Crystal  Space group  System  Method  Volume [Å³ per atom]  observed
As2 Ni5 Sn1  Immm  -  DFT-r2SCAN  13  -
Mn2 N1 Zn1  Cmcm  -  DFT-r2SCAN  12  -
Ge1 Sc2 Te4  R-3m  -  r2SCAN+rVV10  29  -
Sb1 Sc2 Sn1  Cmcm  -  DFT-r2SCAN  25  -
Bi2 O3  P-42₁c  -  r2SCANh  17  volume = 16.88 Å³/atom (diffraction)
Cu2 Ga1 Te3  Cc  -  DFT-r2SCAN  26  -
ilmenite-type NaNbO₃  -  -  HSE06+D3  12  volume = 12.83 Å³/atom (diffraction)
Cd2 S1 Se1  P3m1  -  HSE06+D3  26  -
AlTi2O5  C2/m  no spin  DFT-r2SCAN  11  -
Ba2IrO3  Immm  -  DFT-r2SCAN  17  -
Ga1 P1 S1 Zn1  R3m  -  optB86b-vdW  20  -
P3 Rb2  Fmmm  -  r2SCAN+rVV10  31  volume = 31.77 Å³/atom (diffraction)
AgZnGaTe3  Cm  -  r2SCAN+rVV10  29  -
Sn1 Te3  P2₁/m  -  r2SCAN+rVV10  34  -
Cd2 Se1 Te1  R3m  -  DFT-r2SCAN  32  -
Hf5TiC6  C2/m  -  DFT-r2SCAN  12  -